Simulation summary

At the MACE-MPA-0 (machine-learned potential) level, Zr7Pb2O16 (space group R-3) shows an elastic modulus C44 of 78.53 GPa, a Poisson's ratio (Hill) of 0.327, a longitudinal acoustic velocity (polycrystalline average) of 6.501 km/s, a speed of sound (shear waves, polycrystal) of 3.296 km/s and a θD from the mean sound velocity of 463.8 K. At the GGA-PBE level, palladium shows an elastic modulus C44 of 63.72 GPa, a Poisson's ratio (Hill) of 0.382, a longitudinal acoustic velocity (polycrystalline average) of 4.425 km/s, a speed of sound (shear waves, polycrystal) of 1.937 km/s and a θD from the mean sound velocity of 262.2 K. As measured, it has a C44 of 71.73 GPa (fcc, single crystal, 300 K, adiabatic), a Poisson's ratio of 0.393 (polycrystal, static optical interferometry), a longitudinal speed of sound of 4.64 km/s (cubic, 0 K), a transverse speed of sound of 1900 m/s (fcc) and a Debye temperature of 275 K (from elastic constants, elastic constants extrapolated to 0 K). At the PET-OMat-S (machine-learned potential) level, CdGeNSb (space group P3m1) shows an elastic modulus C44 of 10.56 GPa. At the revPBE level, titanium nitride shows an elastic modulus C44 of 161.6 GPa, a Poisson's ratio (Hill) of 0.223, a longitudinal acoustic velocity (polycrystalline average) of 9.853 km/s, a speed of sound (shear waves, polycrystal) of 5.880 km/s and a θD from the mean sound velocity of 907.1 K. Measurements on it find a C44 of 170 GPa (cubic), a Poisson's ratio of 0.22, a longitudinal speed of sound of 9.4 km/s (Brillouin scattering), a transverse speed of sound of 5.72 km/s (Brillouin scattering) and a Debye temperature of 636 K (rock-salt (B1)). According to GGA-PBEsol, SnZrO3 (space group Pm-3m) (on the lattice of PbZrO3) has an elastic modulus C44 of 57.51 GPa, a Poisson's ratio (Hill) of 0.301, a longitudinal acoustic velocity (polycrystalline average) of 6.640 km/s, a speed of sound (shear waves, polycrystal) of 3.542 km/s and a θD from the mean sound velocity of 486.6 K. At the GGA-PBE level, Pt (space group Fm-3m) shows an elastic modulus C44 of 74.02 GPa, a Poisson's ratio (Hill) of 0.386, a longitudinal acoustic velocity (polycrystalline average) of 4.014 km/s, a speed of sound (shear waves, polycrystal) of 1.730 km/s and a θD from the mean sound velocity of 232.4 K. In experiments on it, the C44 is 76.5 GPa (single crystal, 300 K), the Poisson's ratio is 0.38 (fcc, commercial purity), the longitudinal speed of sound is 4075 m/s (fcc), the transverse speed of sound is 1.7 km/s and the Debye temperature is 230 K (moderate-temperature value). According to PET-OMat-S (machine-learned potential), AlInNSb (space group R3m) has an elastic modulus C44 of 22.61 GPa, a Poisson's ratio (Hill) of 0.339, a longitudinal acoustic velocity (polycrystalline average) of 4.221 km/s, a speed of sound (shear waves, polycrystal) of 2.085 km/s and a θD from the mean sound velocity of 248.1 K. According to MACE-MPA-0 (machine-learned potential), Y2GaN3 (space group P3m1) has an elastic modulus C44 of 53.46 GPa, a Poisson's ratio (Hill) of 0.330, a longitudinal acoustic velocity (polycrystalline average) of 5.688 km/s, a speed of sound (shear waves, polycrystal) of 2.868 km/s and a θD from the mean sound velocity of 377.4 K. According to EAM (force field), CoPt2Ni9 (space group P4/mmm) has an elastic modulus C44 of 109.2 GPa. According to SevenNet-0 (machine-learned potential), BaNbMnSb2 (space group I-4m2) has an elastic modulus C44 of 5.50 GPa. At the SevenNet-l3i5 (machine-learned potential) level, NiCoIrSi6 (space group I4mm) shows an elastic modulus C44 of 47.98 GPa, a Poisson's ratio (Hill) of 0.406, a longitudinal acoustic velocity (polycrystalline average) of 5.764 km/s, a speed of sound (shear waves, polycrystal) of 2.294 km/s and a θD from the mean sound velocity of 322.3 K. At the GGA-PBEsol level, Pb2RbAsBr2 (space group P-6m2) shows an elastic modulus C44 of 19.15 GPa, a Poisson's ratio (Hill) of 0.307, a longitudinal acoustic velocity (polycrystalline average) of 2.772 km/s, a speed of sound (shear waves, polycrystal) of 1.463 km/s and a θD from the mean sound velocity of 152.7 K. According to SevenNet-l3i5 (machine-learned potential), SrHfCu10 (space group P6/mmm) has an elastic modulus C44 of 35.63 GPa, a Poisson's ratio (Hill) of 0.351, a longitudinal acoustic velocity (polycrystalline average) of 4.330 km/s, a speed of sound (shear waves, polycrystal) of 2.073 km/s and a θD from the mean sound velocity of 282.5 K. At the PET-MAD-S 1.6 (machine-learned potential) level, AlGaIn4N6 (space group P3m1) shows an elastic modulus C44 of 57.18 GPa, a Poisson's ratio (Hill) of 0.309, an empirically estimated Vickers hardness of 10.19 GPa, a longitudinal acoustic velocity (polycrystalline average) of 6.205 km/s, a speed of sound (shear waves, polycrystal) of 3.261 km/s and a θD from the mean sound velocity of 450.9 K. At the GGA-PBE level, rock-salt hafnium nitride shows an elastic modulus C44 of 124.7 GPa, a Poisson's ratio (Hill) of 0.251, a longitudinal acoustic velocity (polycrystalline average) of 5.915 km/s, a speed of sound (shear waves, polycrystal) of 3.413 km/s and a θD from the mean sound velocity of 498.9 K. Experiment gives it a C44 of 150 GPa (rock salt), a Poisson's ratio of 0.25 (cubic) and a Debye temperature of 291 K (NaCl type, 298 K, diffraction, X-ray Debye-Waller factors). According to GGA-PBE, Ca3Ag3P2Bi (space group P-6) (remark: doubtful) has an elastic modulus C44 of 32.66 GPa, a Poisson's ratio (Hill) of 0.268, a longitudinal acoustic velocity (polycrystalline average) of 4.129 km/s, a speed of sound (shear waves, polycrystal) of 2.323 km/s and a θD from the mean sound velocity of 273.0 K.